First-principles data

Formula, Space group, Case, Theory, Remark, Result, expt.
monoclinic cadmium metaniobate (CdNb2O6), C2/m, -, DSH, -, calculated smallest direct gap 5.918 eV; median energy of the optical transitions 10.17 eV, -
B2Al3N3P2, R3m, -, MS0, -, formation energy -0.58 eV per atom, -
hexagonal Ba3Mg3In2Ga, P-62m, under biaxial strain of +1% in the (11-20) plane, HSE03, -, "density of states within about 0.2 eV of the Fermi level 0.833 states/eV per atom; energy relative to the unstrained cell 0.741 meV/atom; mean in-plane stress, positive in tension 0.418 GPa", -
triclinic As4SO7, P-1, -, r2SCAN+D3(BJ), -, lattice constant a 6.847 Å; lattice constant b 7.260 Å; lattice constant c 8.185 Å; density 3.795 g/cm³; mean distance to the nearest neighbour 1.754 Å; shortest distance from S to its first shell of neighbours 2.018 Å, -
Ti4FeAl5, P4/mmm, on the lattice of Mn4FeAl5, r2SCAN, doubtful: it relaxed to a cell whose proportions differ from the given one's by over 8%, density of states within about 0.2 eV of the Fermi level 0.686 states/eV per atom, -
MgHg3Te4, P-43m, -, BEEF-vdW, -, volume 37.5 Å³ per atom, -
trigonal Rb2Sn2PBi, P3m1, -, SevenNet-l3i5 (machine-learned potential), -, shear modulus (Hill average) 6.99 GPa; Young's modulus (Hill average) 18.36 GPa; elastic constant C11 24.08 GPa; elastic constant C12 11.89 GPa; elastic constant C13 11.20 GPa; elastic constant C33 31.11 GPa, -
Pb2CGe, R3m, +0.75% uniaxial strain along [0001], r2SCAN+rVV10, -, density of states within about 0.2 eV of the Fermi level 0.233 states/eV per atom; mean Fermi velocity 5.792 10⁵ m/s, -
tetragonal Li2YLuS4, I-4m2, -, AM05, -, calculated band gap 1.89 eV, -
trigonal Bi3RuSc2O9, P-3m1, same cell size and shape as Bi3RuFe2O9, HSE06, -, net magnetic moment 0.08 μB per atom, -
monoclinic ordered Ti2Ru3BiSb0.5As0.5, Cm, under biaxial strain of -2% in the (001) plane, r2SCAN, -, volume 16.6 Å³ per atom, -
BaMgAu2As2, P-3m1, -, r2SCAN, -, calculated band gap 0.00 eV, -
rhombohedral Sc4AuNi2Zn, R-3m, -, SevenNet-0 (machine-learned potential), -, shear modulus (Hill average) 15.82 GPa; Young's modulus (Hill average) 44.97 GPa; elastic constant C11 114.1 GPa; elastic constant C12 82.84 GPa; elastic constant C13 83.61 GPa; elastic constant C33 129.7 GPa, -
monoclinic CdMnSe2, Cm, -, HSE06, -, largest spin moment on one atom 4.481 μB, -
rhombohedral Ti7Mo6, R-3m, "(0001)-plane biaxial strain: +1.5%, cell clamped out of plane", EAM (force field), -, "energy relative to the unstrained cell 6.419 meV/atom; mean in-plane stress, positive in tension 3.715 GPa", -
monoclinic CaCu2SiSe3Te, Cm, "Cm ordered phase, 54% dissimilar pairs", PET-MAD-S 1.6 (machine-learned potential), -, volume 24.1 Å³ per atom, -
trigonal Fe3Co4Si2, P-3m1, -, PBEsol, -, net magnetic moment 1.33 μB per atom, -
Ti2MnFeIr2Al2, P-4m2, -, PBEsol, without LO-TO splitting, highest zone-center phonon frequency 396 cm⁻¹, -
tetragonal W2Mo5, I4/mmm, -, r2SCAN, -, elastic constant C33 509.7 GPa; elastic constant C44 117.8 GPa; Poisson's ratio (Hill average) 0.296; longitudinal speed of sound in a polycrystal 6.037 km/s; transverse speed of sound in a polycrystal 3.248 km/s; elastic Debye temperature 431.1 K, -
rhombohedral MgY2HfO6, R-3, -, SevenNet-l3i5 (machine-learned potential), -, elastic constant C44 41.79 GPa; Poisson's ratio (Hill average) 0.243; longitudinal speed of sound in a polycrystal 5.462 km/s; transverse speed of sound in a polycrystal 3.184 km/s; elastic Debye temperature 447.6 K, -
Ba2FeNi3P8, P-4m2, -, PBEsol, -, density of states within about 0.4 eV of the Fermi level 0.497 states/eV per atom; spin polarisation near the Fermi level -5.29 %; largest spin moment on one atom 0.630 μB, -
trigonal SnGe4C7, P3m1, -, PBEsol, -, formation energy 0.74 eV per atom, -
Zr2Ag2ZnF14, C2/m, -, PBEsol, -, mean electron effective mass 1.59 electron masses, -
trigonal RaMnTeO6, P312, at 4 GPa, PBEsol, -, net magnetic moment 0.33 μB per atom, -
hexagonal MgCdZnTe3, P63mc, -, HSE12, -, calculated smallest direct gap 2.174 eV; hole mass (harmonic mean over directions) 0.437 m_e, -
urea (CH4N2O), -, at 1 GPa, HSE06+BSE, -, binding energy of the lowest direct exciton 2.320 eV; energy of the lowest bright exciton 5.565 eV; refractive index at 589 nm with excitons 1.678, "CH4N2O (P-421m) at ambient pressure: refractive index 1.484 (at 589 nm, in the basal plane, mineralogical optical data)"
tetragonal ordered CdSe0.5Te0.5, P4/nmm, +3% uniaxial strain parallel to [100], PBEsol, -, "density of states within about 0.2 eV of the Fermi level 0.345 states/eV per atom; energy relative to the unstrained cell 3.610 meV/atom; uniaxial stress, positive in tension 1.543 GPa", -
monoclinic RbKCuP, P21/m, -, PBEsol, doubtful, hole mass (harmonic mean over directions) 2.004 m_e, -
tetragonal Ti3Cu4, I4/mmm, -, PBEsol, -, lattice constant a 3.097 Å; lattice constant c 19.59 Å; density 7.032 g/cm³; mean distance to the nearest neighbour 2.559 Å; shortest distance from Ti to its first shell of neighbours 2.587 Å; longest distance from Ti to its first shell of neighbours 3.100 Å, "a = 3.13, c = 19.94 Å (tetragonal)"
triclinic C7H10Se5, P1, -, rVV10, -, hole mass (harmonic mean over directions) 1.747 m_e; shear modulus (Hill average) 5.24 GPa; Young's modulus (Hill average) 13.90 GPa; Poisson's ratio (Hill average) 0.327, -
tetragonal Ti4CrCu3, P4/mmm, -, PBEsol, -, density of states within about 0.2 eV of the Fermi level 1.085 states/eV per atom; spin polarisation near the Fermi level 2.52 %; largest spin moment on one atom 0.441 μB, -
tetragonal ordered IrNiCuAl0.5Ga2.5, I4mm, at 4 GPa, r2SCAN, -, density of states within about 0.4 eV of the Fermi level 0.278 states/eV per atom, -